First-principles data

hybrid DFT (HSE06) gives Ba15TiP48 (space group P1) a computed band gap of 1.8 eV.
hybrid DFT (HSE06) predicts that La7InNb24O72 (space group P1) has a computed band gap of 3.5 eV.
QSGW predicts that cubic scandium sesquioxide (space group Ia-3) has a computed band gap of 7.9 eV. Experimentally, Sc2O3 (Ia-3) has a band gap of 6.0 eV (approximate).
DD-RSH-CAM with spin-orbit coupling gives Cs2Cd3Te4 (space group Ibam) a computed band gap of 2.8 eV. Measurements on it find a band gap of 2.45 eV (direct).
G0W0 with spin-orbit coupling gives tetragonal lead(II) tellurite a computed band gap of 4.0 eV.
r2SCAN+rVV10 gives aluminum oxide iodide (space group Pca2_1) a computed band gap of 2.3 eV.
HSE06+D3 gives CdZnTe2 (space group I-42d) a computed band gap of 2.0 eV.
hybrid DFT (HSE06) predicts that potassium strontium orthovanadate (space group Pnma) has a computed band gap of 5.5 eV.
hybrid DFT (HSE06) gives Ba3Sr4O7 (space group R-3m) a computed band gap of 4.0 eV.
G0W0 with spin-orbit coupling gives Sn5O6 (space group P21/c) a computed band gap of 2.6 eV.
hybrid DFT (HSE06) gives Rb2LiAsO4 (space group Cmc2_1) a computed band gap of 5.7 eV.
DFT (r2SCAN) predicts that La2RuN3 (space group Immm) has a computed band gap of 0.0 eV.
hybrid DFT (HSE06) gives CuHg2GaS4 (space group Cm) a computed band gap of 0.7 eV.
hybrid DFT (HSE06) gives Ba4AgGa5Se12 (space group P-4) a computed band gap of 2.6 eV.
r2SCANh gives Ga7Al8BAs8P8 (space group P1) a computed band gap of 2.1 eV.
hybrid DFT (HSE06) predicts that TlPt2Se3 (space group P-3m1) has a computed band gap of 0.6 eV.
hybrid DFT (HSE06) gives Bi2Si3O9 (space group P6_3/m) a computed band gap of 5.0 eV.
DFT (r2SCAN) predicts that clinoenstatite (magnesium metasilicate) (space group P2_1/c) has a computed band gap of 5.6 eV. In experiments on MgSiO3 (enstatite, Pbca), the band gap is 8.8 eV (300 K, normal-incidence specular reflectance).
hybrid DFT (HSE06) gives La4Pt3Te (space group P6_3/mmc) a computed band gap of 0.0 eV.
r2SCAN0 gives Ca8Pt7SnF48 (space group R-3) a computed band gap of 6.3 eV.
hybrid DFT (HSE06) predicts that LiGdTe2 (space group P3m1) has a computed band gap of 1.8 eV.
hybrid DFT (HSE06) gives CaSnSe2 (space group R-3m) a computed band gap of 1.4 eV.
hybrid DFT (HSE06) predicts that Ca3Pt4Cd8 (space group Fm-3m) has a computed band gap of 0.0 eV.
hybrid DFT (HSE06) gives Mg2Al2S5 (space group P-3m1) a computed band gap of 2.9 eV.
an optimally tuned hybrid with spin-orbit coupling gives CsAsSe3 (space group P2_1) a computed band gap of 2.5 eV.
DFT (PBEsol) gives RuPt8Ga7Sn8 (space group F-43m) a computed band gap of 0.0 eV.
hybrid DFT (HSE06) gives calcium zirconium borate (space group R-3) a computed band gap of 6.3 eV.
hybrid DFT (HSE06) predicts that CuAlCl4 (space group P-42c) has a computed band gap of 4.5 eV. In experiments on CuAlCl4 (P-42c), the optical gap is 4.39 eV (powder, diffuse reflectance).
DD-r2SCANH predicts that magnesium monoxide has a computed band gap of 8.6 eV. As measured, MgO (Fm-3m) has a band gap of 7.7 eV (rock salt).
r2SCAN+U+rVV10 predicts that beta-CrPO4 (space group Cmcm) has a computed band gap of 2.5 eV.
HSE06+D3 gives In7Sb24BS48 (space group Cm) a computed band gap of 1.9 eV.
hybrid DFT (HSE06) gives zirconium triselenide (space group P2_1/m) a computed band gap of 1.0 eV. In experiments on it, the optical gap is 1.2 eV (ZrSe3 type, optical absorption).